First-principles data

In experiments on unstrained Sr3Co2O5Cl2 (I4/mmm), the volume is 15.33 Å³/atom (diffraction).
Q: What does MACE-MPA-0 (machine-learned potential) give for Sr3Co2O5Cl2 [I4/mmm] (+1% biaxial strain in the (001) plane)?
A: The mean atomic volume is 16.4 Å³/atom.

Task: estimate the DFT-PBE result for ZrSi [Cmmm].
Answer: density of states N(E) averaged over approximately E_F ± 0.2 eV 0.475 states/eV per atom

Task: estimate the MACE-MPA-0 (machine-learned potential) result for Ge2ZrNbO6 [Pmm2].
Answer: lowest optical phonon frequency at Γ (imaginary shown as negative) -161.8 cm⁻¹

Task: estimate the MACE-MPA-0 (machine-learned potential) result for ordered Zr0.5Hf0.5O2 [P4/mmm] (under an applied pressure of 10 GPa) (remark: without LO-TO splitting).
Answer: maximum zone-center phonon frequency (no LO-TO splitting) 693 cm⁻¹